Hf2TlC MAX phase, start: r²SCAN by G0W0 from r2SCAN => G0W0 quasiparticle lifetime of electrons 2 eV above the Fermi level 10.1 fs, G₀W₀ IMFP for 2 eV electrons 6.5 nm, G0W0 quasiparticle lifetime of holes 2 eV below the Fermi level 7.4 fs, inelastic scattering length of holes at 2 eV in the G0W0 approximation 2.7 nm, G₀W₀ IMFP for 5 eV electrons 0.9 nm
Li3AgIn4Se4S4 (R3m, no. 160) by hybrid DFT (HSE06) => calculated bandgap 0.49 eV
nitrosonium hexafluoroarsenate (Pa-3, no. 205), element: O by BSE on r2SCAN => BSE depth of the lowest-energy O K-edge XAS peak below the CBM 8.4 eV, oxygen K-edge XANES linear dichroic signal 0.00 Mb
inverse Heusler Fe2CoSi (F-43m), (110) surface by DFT (r2SCAN) => electron work function 4.78 eV
Mo2CuIn8 (P4/mmm) by DFT (r2SCAN) => mean atomic volume 23.6 Å³/atom
(111) PbGe5O12 surface (P2, no. 3) by DFT (r2SCAN) => γ_surf 1.16 J m⁻²
thallium monoselenide (I4/mmm, no. 139) by r2SCAN, harmonic => lowest zone-center optical phonon frequency from r2SCAN (imaginary modes shown as negative) 30 cm^-1, maximum Γ-point phonon frequency ω_max (r²SCAN, no non-analytic term correction) 107 cm^-1, softest cell-doubling zone-boundary phonon in r2SCAN (imaginary frequencies given as negative) 24 cm^-1, largest imaginary phonon frequency (r2SCAN, given as negative, 0 if none) 0 cm^-1, r²SCAN maximum phonon frequency ω_max 140 cm^-1, centre of gravity of the r²SCAN vibrational density of states 76 cm^-1
La2O2(O2) (C2/m, no. 12) by an optimally tuned hybrid (PBE-based, with a spin-orbit correction) => min. direct gap minus Eg (optimally tuned hybrid DFT) 0.13 eV
MnRuAl2 (Fm-3m, no. 225) by DFT (r2SCAN) (remark: the magnetic order is undecided) => magnetic moment 0.84 Bohr magnetons per atom
V2O5 (Pmmn) by hybrid DFT (HSE06) => mean atomic volume 13.8 Å³/atom [measured: volume = 12.80 Å³/atom (292 K, diffraction)]
Pb2Si3O6(TeO3)2 (P2_13, no. 198) by DFT (r2SCAN) => ΔEf -2.02 eV per atom
Ti2B2C (P63/mmc), (10-14) surface by DFT (PBEsol) => γ_surf 3.41 J m⁻²
BiCu2O4 (Imma, no. 74) by r2SCAN+U => crystal density 7.58 g/cm³, decomposition energy (negative if stable) 162 meV/atom, density of states at the Fermi energy 0.11 per eV per atom
Ta4Fe5Sb4 (P-43m, no. 215) by DFT (r2SCAN) => crystal density 11.59 g/cm³, decomposition energy (negative if stable) 130 meV/atom, cohesive energy 5.07 eV per atom
YSc2Zr (R-3m) by DFT (r2SCAN) => ΔEf 0.11 eV per atom
Ag2BeSiTe4 (I-4, no. 82) by a fit to the RPA's screening (on r2SCAN's bands) => inverse screening length μ 1.19 Å⁻¹
YTiRuO6 (C2/m, no. 12) by DFT (r2SCAN) (remark: without LO-TO splitting) => highest optical phonon frequency at Γ 706 cm^-1
RuTa2O6 (P42/mnm) by DFT (r2SCAN) => mean atomic volume 11.5 Å³/atom
Eu2BN2Br (R-3m) by DFT (r2SCAN) => ΔEf -1.59 eV per atom
Pt3HfO8 (P2/m, no. 10) by DFT (r2SCAN) => shear elastic modulus 50 GPa, Young's modulus of elasticity 133 GPa
CsMgH3 (P63/mmc) by hybrid DFT (HSE06) => calculated bandgap 3.89 eV
(101) HgGa2GeAs4 surface (I-4, no. 82) by DFT (r2SCAN) => γ_surf 0.63 J m⁻²
HfTeS (P2/m, no. 10), temperature: 600 by Boltzmann equation in PET-MAD, on a structure that the potential relaxed and DFT didn't (remark: without scattering by electrons; metallic, and in good metals electrons carry most of the heat; the lattice part leaves out scattering by electrons, so may be too high) => lattice thermal conductivity κb at 600 K from BTE calculations with an ML potential 3.37 W/m·K, κph ∥ c (600 K, BTE, ML potential) 2.29 W/m·K
AlIrSe3 (R3m, no. 160), temperature: 300 by r2SCAN+rVV10 => lattice thermal conductivity along the most conductive direction at 300 K (BTE, r2SCAN) 35.07 W/m·K, average lattice thermal conductivity κL at 300 K without isotope scattering (Boltzmann transport equation, r2SCAN) 25.66 W/m·K, four-phonon scattering fraction for heat-carrying modes at 300 K from the Boltzmann transport equation with r2SCAN 5.0 %, phonon mean-free-path at a normalised accumulated thermal conductivity of 0.5 at 300 K (Peierls–Boltzmann equation, r²SCAN) 103.8 nm, lattice thermal conductivity along the a axis at 300 K from the Boltzmann transport equation with r2SCAN 35.07 W/m·K, κL along b at 300 K (r2SCAN, phonon BTE) 35.07 W/m·K